Computed values

PBE predicts that Heusler MnFe2Si (+2% uniaxial strain along [111]) has a total magnetic moment per atom of 0.7 μB per atom. As measured, unstrained MnFe2Si (Fm-3m) has a saturation moment per atom of 0.65 μB (magnetization).

WC predicts that the Mo-Sn compound MoSn in P63mc, No. 186 (remark: doubtful) has a N(E) within ~0.2 eV of E_F of 0.438 states/eV per atom.

PBEsol predicts that a nanosheet of ordered SnS1.5Se0.5 (on the lattice of Mo2S3Se) has a calculated electronic band gap of 0.0 eV.

Stillinger-Weber (force field) predicts that CdZn3S3Se in R3m (-1.5% uniaxial strain along [0001]) has an E(ε) − E(0) of 1.678 meV per atom and a uniaxial stress σ (positive in tension) of -1.618 GPa.

revPBE predicts that the Ti-W compound TiW in Cmmm, No. 65 (-1% biaxial strain in the (001) plane) (remark: doubtful) has an E(ε) − E(0) of 2.975 meV per atom.

PBEsol predicts that the strontium zirconium lead oxide Sr2ZrPbO6 in P4/mmm, No. 123 has a calculated electronic band gap of 0.8 eV.

optB88-vdW gives the tantalum tungsten arsenide TaWAs2 in Pmm2, No. 25 a lowest zone-centre optic mode frequency (negative when imaginary) of 71.68 1/cm.

LDA predicts that hexagonal trisodium phosphide in P63/mmc, No. 194 (on the lattice of Na3As) has a lowest zone-centre optic mode frequency (negative when imaginary) of 89.88 1/cm.

r2SCAN gives V2WMoS8 in P-6m2 a N(E) within ~0.4 eV of E_F of 0.150 states/eV per atom, a spin polarisation of the electronic states near the Fermi level of -34.97 % and a maximum local spin moment of 0.934 μB.

PBE predicts that the copper nickel rhodium sulfide CuNiRh4S8 in F-43m, No. 216 has a V/N of 17 Å^3/atom.

CHGNet 0.3.0 (machine-learned potential) predicts that Cu2ZnGeTe4 in I-42m, No. 121 has a V/N of 28 Å^3/atom.

optB86b-vdW gives the Pd-Ni-Zn compound PdNiZn2 in Pmmm, No. 47 (+2.4% shear strain between [100] and [001]) a calculated electronic band gap of 0.0 eV.

HSEsol gives LaCuSTe in P21/c, No. 14 (+1.5% biaxial strain in the (010) plane) a calculated lowest direct bandgap of 1.018 eV.

r2SCAN+D3(BJ)-ATM predicts that perovskite KMgF3 in Pm-3m has an ε(0) of 6. As measured, it has a static permittivity of 5.98.

PBE predicts that FeNiGe2 in Pmc21 (-1.5% biaxial strain in the (001) plane) has a d_max from Ge to its first coordination shell of 2.820 angstrom and a lattice strain perpendicular to the (001) planes of 1.746 %.

PBE gives cadmium metastannate (CdSnO3) in R32, No. 155 (remark: doubtful) an orientationally averaged effective hole mass (harmonic average) of 1.682 m_0.